DFT results

tetragonal BaAgSeF in P4/nmm, no. 129 was studied in HSE, where its frequency of the lowest Γ-point optical mode (negative values denote imaginary frequencies) equals 50.37 cm^-1. Within GGA-PBEsol, LaMgNi2Ga2 in P-3m1 (at 3 GPa) is found to have an average volume per atom of 17.0 Å3/atom. tetragonal ordered AlP0.5As0.5 in P-4m2, no. 115 (at 4 GPa) was studied in GFN1-xTB (tight binding), where its average volume per atom equals 20.4 Å3/atom. trigonal Hf2ZrS4Se2 in P3m1, no. 156 was studied in LDA, where its calculated direct gap Eg,dir equals 1.105 eV. Within CHGNet 0.3.0+D3(BJ) (machine-learned potential), trigonal Pb2CdI6 in P-31m, no. 162 (at 3 GPa) (remark: doubtful: it relaxed to a cell whose proportions differ from the given one's by over 8%; without LO-TO splitting) is found to have a maximum zone-center phonon frequency (no LO-TO splitting) of 127 cm^-1. Within HSE, trigonal Cd3Mg3S2Se4 in P-3m1, no. 164 is found to have a calculated direct gap Eg,dir of 1.765 eV and a direction-averaged hole mass mh (harmonic mean) of 0.535 mₑ. cubic Ca2Ir in Fm-3m, no. 225 was studied in r²SCAN, where its N(E) within ~0.2 eV of EF equals 0.800 states/eV per atom, its average Fermi velocity equals 3.891 10⁵ m/s, its Hill shear modulus equals 21.51 GPa, its aggregate Young's modulus Y (VRH) equals 56.62 GPa, its single-crystal elastic constant C11 equals 107.1 GPa and its single-crystal elastic constant C12 equals 23.49 GPa. Cs2KRbCa4Sb4 in I4mm was studied in r²SCAN, where its frequency of the lowest Γ-point optical mode (negative values denote imaginary frequencies) equals 37.65 cm^-1, its relative permittivity εr (electronic contribution, averaged over directions) equals 5.504 and its direction-averaged n(0) equals 2.346. Within PET-MAD-S 1.6 (machine-learned potential), BiSbV2O8 in P2 is found to have an average volume per atom of 15.8 Å3/atom. rhombohedral ZnCrF6 in R-3, no. 148 was studied in HISS, where its frequency of the lowest Γ-point optical mode (negative values denote imaginary frequencies) equals 88.71 cm^-1. Within HSE, rhombohedral ordered Cd0.8Mg0.2S0.6Te0.4 in R3m, no. 160 is found to have a calculated direct gap Eg,dir of 0.856 eV. beta-ErH2 in Fm-3m, no. 225 (+2% biaxial strain in the (110) plane, other dimensions held) was studied in PBEsol+SOC, where its magnetic moment equals 0.78 Bohr magnetons per atom. Within SOGGA11, monoclinic IrSnS in P2_1/c, no. 14 (remark: doubtful: it includes the strain energy of another functional's geometry) is found to have a ΔEf of -0.50 eV per atom. rhombohedral KYS2 in R3m, no. 160 was studied in HSE, where its calculated electronic band gap equals 3.45 eV. As measured, KYS2 (R-3m) has a band gap of 4.01 eV (doped, band edge in photoluminescence excitation). monoclinic TaNbV3 in Cm, no. 8 (at 12 GPa) was studied in r²SCAN (remark: without LO-TO splitting), where its maximum zone-center phonon frequency (no LO-TO splitting) equals 250 cm^-1. Within r²SCAN, monoclinic ordered Cd0.25Zn0.75Se0.25Te0.5S0.25 in Pm, no. 6 is found to have a direction-averaged hole mass mh (harmonic mean) of 0.248 mₑ, a highest Γ-point phonon frequency of the simulation cell of 270.5 cm^-1 and an enthalpy of mixing ΔH_mix from the Amm2 end members CdZn3SeTe3 and CdZn3SeS3 of 24.50 meV atom⁻¹. monoclinic AlScO3 in P2_1/m, no. 11 was studied in r²SCAN, where its frequency of the lowest Γ-point optical mode (negative values denote imaginary frequencies) equals 186.9 cm^-1, its average lattice thermal conductivity at 300 K equals 8.492 W/m·K and its average lattice thermal conductivity of the isotopically pure crystal at 300 K equals 8.495 W/m·K. SrAs2O6 in C2/m (on the lattice of SrV2O6) was studied in GGA-PBEsol, where its frequency of the lowest Γ-point optical mode (negative values denote imaginary frequencies) equals 82.78 cm^-1, its relative permittivity εr (electronic contribution, averaged over directions) equals 3.897 and its direction-averaged n(0) equals 1.974. orthorhombic FrTlInCl3 in Cmmm, no. 65 was studied in PET-MAD-S 1.6 (machine-learned potential), where its average volume per atom equals 37.2 Å3/atom. tetragonal ordered Zn2SbI0.5Br0.5 in I-4, no. 82 was studied in HLE17, where its effective mass of electrons equals 0.15 mₑ. tetragonal Ti2Pd3Ag in P4mm, no. 99 was studied in MACE-MPA-0 (machine-learned potential), where its average volume per atom equals 16.1 Å3/atom. Within AM05, trigonal In3BN3P in P3m1, no. 156 (-1% biaxial strain in the (11-20) plane) is found to have an energy relative to the unstrained structure of 2.617 meV atom⁻¹ and a mean in-plane stress (negative in compression) of -2.774 GPa. Within MACE-MPA-0 (machine-learned potential), rhombohedral ZnAl2SiO6 in R3, no. 146 is found to have a ΔEf of -2.70 eV per atom. orthorhombic MgSe in Cmc2_1, no. 36 was studied in MACE-MPA-0 (machine-learned potential), where its average volume per atom equals 27.1 Å3/atom.